Within mBJ, Ge2ZrTiO8 in P2, monoclinic (+1.5% isotropic strain within the (001) plane) (remark: doubtful: the run may have ended in a false, metastable or unconverged electronic or spin state) is found to have a calculated minimum vertical band gap of 3.832 eV.
Within r2SCAN meta-GGA, In2Ga3Sb3N8 in Pm, monoclinic (constrained to the In2Ga3Al3N8 lattice) is found to have a calculated minimum vertical band gap of 0.471 eV.
Within r²SCAN+rVV10, CdZrO2Br2 in P4mm, tetragonal is found to have a calculated minimum vertical band gap of 1.922 eV.
Within GGA-PBEsol, Sr2ZrTiO6 in Fm-3m (on the lattice of Ba2ZrTiO6) is found to have a calculated minimum vertical band gap of 2.291 eV.
Within HSE06@PBE, NaMgHBr2 in Pmmm, orthorhombic (at 0.5 GPa) is found to have a calculated minimum vertical band gap of 5.111 eV.
Within WC, thallium tantalum niobium oxide (Tl6TaNbO8) in Amm2, orthorhombic is found to have a calculated minimum vertical band gap of 1.074 eV.
Within HSE06@PBE, lanthanum lutetium yttrium oxide (LaLuY2O6) in P3m1, trigonal is found to have a calculated minimum vertical band gap of 6.221 eV.
Within LAK, Zr3TiO8 in I-42m (-1% biaxial strain in the (001) plane) is found to have a calculated minimum vertical band gap of 4.157 eV.
As2Se3 in C2/m, monoclinic was studied in HSE06@PBE, where its calculated minimum vertical band gap equals 1.118 eV. In experiments on As2Se3 (phase not stated), the smallest direct gap is 2.2 eV (single crystal, optical absorption and photoconduction).
A sheet of W2SSe3 (+1.6% uniaxial strain in its plane, at right angles to a shortest lattice vector) was studied in GFN1-xTB (tight binding), where its calculated minimum vertical band gap equals 1.969 eV.
demicheleite-(Cl) (BiSCl) in Pnma, orthorhombic was studied in PBE+D3(BJ), where its calculated minimum vertical band gap equals 1.862 eV. In the lab, it shows a band gap of 1.89 eV (SbSI type).
strontium lead zirconium oxide (SrPbZr2O6) in I4mm, tetragonal (constrained to the SrPbTi2O6 lattice) was studied in GGA-PBE, where its calculated minimum vertical band gap equals 3.697 eV.
Within PBE+D3(BJ), potassium lanthanum tin oxide (KLaSn2O6) in P4/mmm, tetragonal (uniaxially strained by -3% along [001]) is found to have a calculated minimum vertical band gap of 2.065 eV.
Within WC, HgCd3S3Se in P3m1 (on the lattice of HgZn3S3Se) is found to have a calculated minimum vertical band gap of 0.794 eV.
Within r²SCAN+D3(BJ), Ga4SeS3 in P3m1, trigonal (+1.5% isotropic strain within the (0001) plane) is found to have a calculated minimum vertical band gap of 1.590 eV.
Within HSE06 hybrid DFT, titanium oxide (TiO2) in P4_2/nmc, tetragonal (constrained to the HfO2 lattice) is found to have a calculated minimum vertical band gap of 3.602 eV. Experimentally, unstrained TiO2 (anatase, I41/amd) has a smallest direct gap of 3.98 eV (experiment quoted from earlier work).